DFT results

Co2PdPt [P4/nmm, No. 129] by SevenNet-l3i5 (machine-learned potential) → elastic constant C44 105.8 GPa, Poisson's ratio ν_H in the Hill approximation 0.285, longitudinal sound velocity v_l (polycrystalline) 4.463 km/s, transverse sound velocity v_t of the polycrystalline aggregate 2.445 km/s, Debye temperature from elastic constants 341.7 K
TiMoAlC [P63mc], (11-20) surface, 7.5 Å film by HISS (remark: doubtful: it includes the strain energy of another functional's geometry) → surface energy σ 2.82 J m⁻²
Br2Se2Zr [P-1, No. 2] by r²SCAN+D3(BJ) → cell volume per atom 28.0 Å³/atom
Hf3Zr5N8 [P3m1], Ta substituting for Zr (site 2 of 5), 20% Ta by LDA → average DOS within approximately ±0.4 eV of the Fermi level 0.275 states/eV per atom
Hf2GeSb [R3m] by TM → average DOS within approximately ±0.4 eV of the Fermi level 0.505 states/eV per atom
nickel(II) metavanadate [C2/c, No. 15] by HSE06 → a 9.910 angstrom, b lattice parameter 8.928 angstrom, c lattice constant 5.752 angstrom
Pt2RbSe3 [R-3m, No. 166], Br_Se center, 1/12 substitution by r²SCAN → substitution energy E_sub 0.76 eV
AuPdSr2Zn2 [Pmc2_1, No. 26] by SOGGA → cell volume per atom 22.0 Å³/atom
SSe3SnTa [Pm, No. 6], two-dimensional crystal, 1 monolayer by optPBE-vdW → formation enthalpy -0.55 eV/atom
lanthanum iron oxide [Pnma, No. 62] by r²SCAN → average DOS within approximately ±0.4 eV of the Fermi level 0.346 states/eV per atom, spin polarization near E_F -40.57 %, maximum site-projected spin moment 3.556 μB [experimental value: ordered moment 3.77 μB (powder, for Fe, time-of-flight neutron diffraction)]
Pb2SSe [P4mm], Au substituting for Pb (next to 4 S and 2 Se), 25% Au by HSE06 → computed largest energy gap near the Fermi level 0.686 eV, computed HOMO-LUMO energy gap ΔE_HL 0.000 eV [experimental value: undoped PbS0.5Se0.5 (alloy, Fm-3m): band gap 0.33 eV (300 K)]
Ga2SbY [P4/mmm, No. 123] by r²SCAN+SOC → average DOS within approximately ±0.4 eV of the Fermi level 0.337 states/eV per atom
Se10Ta4W, two-dimensional crystal by vdW-DF-cx → workfunction 5.42 eV
cubic Na3PSe4 [I-43m], Sb substituting for Se, 1 in 16 by r²SCAN+D3(BJ) → total magnetic moment per cell 1 μB, maximum site-projected spin moment 0.277 μB
AsCuSe2 [Pnma, No. 62] by MACE-MPA-0+D3(BJ) (machine-learned potential) → cell volume per atom 21.6 Å³/atom
BaCu2O2 [I41/amd] by r²SCAN → cell volume per atom 16.5 Å³/atom [experimental value: volume 16.48 Å³/atom (diffraction)]
PPd8Zn2 [P4/mmm, No. 123] by r²SCAN → a 3.879 angstrom, c lattice constant 10.72 angstrom
Al9Hf2Sc [P4/mmm, No. 123], neutral B_i center, vs. pure elements, 24 atoms/cell by r²SCAN → ΔE_f 1.39 eV
CoCu5Ni2 [R3m, No. 160] by r²SCAN → a 2.494 angstrom, c lattice constant 49.47 angstrom, mass density 9.238 g/cm³, mean nearest-neighbour (NN) spacing 2.484 angstrom, min. internuclear distance 2.460 angstrom
indium monobismuthide [P-6m2, No. 187], Ge_In center, 1/18 substitution by SCAN+rVV10 (remark: doubtful: the cells may differ in a second way, such as a distortion that only some of them made, so their differences needn't come from the stated change) → average DOS within approximately ±0.4 eV of the Fermi level 0.485 states/eV per atom
LiNaO4Se [I-4, No. 82] by r²SCAN → electron band mass 0.66 m_0
NiPd4 [I4/mmm, No. 139] by r²SCAN (remark: doubtful: two programs disagree under PBEsol) → average DOS within approximately ±0.2 eV of the Fermi level 1.050 states/eV per atom
CoV5(010) surface [Cmmm, No. 65], 6.1 Å thick film by GGA-PBEsol → computed band gap 0.00 eV
BaFe2Si2 [I4/mmm], (100) surface, 8.1 Å film by GGA-PBEsol → workfunction 3.34 eV